Hg₂CdSTe₂ (Imm2) (constrained to the Hg₂ZnSTe₂ lattice) was studied in SevenNet-0 (machine-learned potential) (remark: without LO-TO splitting), where its highest zone-center phonon frequency equals 233 cm⁻¹.
orthorhombic SiSe2 (Ibam) (+3% biaxial strain in the (100) plane) was studied in DFT-LDA (remark: doubtful: it relaxed to a cell whose proportions differ from the given one's by over 8%; without LO-TO splitting), where its highest zone-center phonon frequency equals 494 cm⁻¹. Experiment gives unstrained SiSe2 (bulk chain structure of edge-sharing tetrahedra, Ibam) a highest zone-centre phonon of 515 cm⁻¹ (Raman).
Within DFT (PBEsol), zinc-blende BeSe (F-43m) (under +4.5% shear between [110] and [001]) (remark: without LO-TO splitting) is found to have a highest zone-center phonon frequency of 523 cm⁻¹. In the lab, BeSe (F-43m) shows a highest zone-centre phonon of 501 cm⁻¹ (film, Raman scattering).
hafnium zirconium titanium nitride (Hf₂ZrTi₂N₅) (Cm) was studied in PET-OMat-S (machine-learned potential) (remark: without LO-TO splitting), where its highest zone-center phonon frequency equals 574 cm⁻¹.
O3-NaScO₂ (R-3m) was studied in DFT (PBE) (remark: doubtful; without LO-TO splitting), where its highest zone-center phonon frequency equals 523 cm⁻¹.
Within PET-MAD-S 1.6 (machine-learned potential), barium gallium hydride (BaGa₂H₂) (P-3m1) (-3% uniaxial strain parallel to [0001]) (remark: without LO-TO splitting) is found to have a highest zone-center phonon frequency of 1483 cm⁻¹.
Within MACE-MPA-0 (machine-learned potential), GeSi₄C₄Sn (Imm2) (remark: without LO-TO splitting) is found to have a highest zone-center phonon frequency of 732 cm⁻¹.
KScTi2O6 (P4/mmm) was studied in SevenNet-l3i5 (machine-learned potential) (remark: without LO-TO splitting), where its highest zone-center phonon frequency equals 842 cm⁻¹.
RbBr₂I (P4/mmm) was studied in DFT (PBEsol) (remark: without LO-TO splitting), where its highest zone-center phonon frequency equals 224 cm⁻¹.
B2 CsI was studied in DFT (PBE) (remark: without LO-TO splitting), where its highest zone-center phonon frequency equals 47 cm⁻¹. As measured, CsI (Pm-3m) has a highest zone-centre phonon of 63.71 cm⁻¹ (measured phonon dispersion).
Within DFT (PBE), Li2TiF6 (P42/mnm) (-1.5% uniaxial strain along [100]) (remark: without LO-TO splitting) is found to have a highest zone-center phonon frequency of 675 cm⁻¹.
ZrZn₂ intermetallic (Fd-3m) (constrained to the TaZn₂ lattice) was studied in MACE-MPA-0 (machine-learned potential) (remark: without LO-TO splitting), where its highest zone-center phonon frequency equals 322 cm⁻¹.
Within DFT-LDA, SnTiS₂Se₂ (P3m1) (+1% isotropic strain within the (0001) plane) (remark: without LO-TO splitting) is found to have a highest zone-center phonon frequency of 335 cm⁻¹.
Within PBEsol+D3(BJ), δ′-LiAl3 (Pm-3m) (remark: without LO-TO splitting) is found to have a highest zone-center phonon frequency of 394 cm⁻¹.
Within PET-OMat-S (machine-learned potential), CoCu₂Ti intermetallic (P4mm) (remark: without LO-TO splitting) is found to have a highest zone-center phonon frequency of 270 cm⁻¹.
Within DFT (PBEsol), Co3PbN (Pm-3m) (remark: without LO-TO splitting) is found to have a highest zone-center phonon frequency of 478 cm⁻¹.
AlGa₇PAs₇ (Cm) was studied in MACE-MPA-0 (machine-learned potential) (remark: without LO-TO splitting), where its highest zone-center phonon frequency equals 335 cm⁻¹.
Within GFN1-xTB (tight binding), gallium aluminum arsenide (Ga₄Al₃As₇) (Cm) (Cm-ordered, unlike-pair fraction 48%) (remark: without LO-TO splitting) is found to have a highest zone-center phonon frequency of 340 cm⁻¹.
Ge₅Si (Imm2) (+1% equibiaxial strain in (001), other strain components zero) was studied in GFN1-xTB (tight binding) (remark: without LO-TO splitting), where its highest zone-center phonon frequency equals 298 cm⁻¹.
Within DFT (PBE), MgCdSSe (P3m1) (remark: without LO-TO splitting) is found to have a highest zone-center phonon frequency of 292 cm⁻¹.
Within r2SCAN meta-GGA, ordered HgS₀.₅Se₀.₅ (P6₃mc) (remark: without LO-TO splitting) is found to have a highest zone-center phonon frequency of 254 cm⁻¹.
Within DFT (PBE), Cd₂SnS₂Se (P3m1) (remark: without LO-TO splitting) is found to have a highest zone-center phonon frequency of 241 cm⁻¹.
Within DFT-LDA, ordered PbSe₀.₅Te₀.₅ (P4mm) (+1% strain along the [001] axis, no transverse cell relaxation) (remark: without LO-TO splitting) is found to have a highest zone-center phonon frequency of 113 cm⁻¹.
ordered In₀.₄Ga₀.₆P (R3m) (under an applied pressure of 4 GPa) was studied in DFT (PBEsol) (remark: without LO-TO splitting), where its highest zone-center phonon frequency equals 395 cm⁻¹.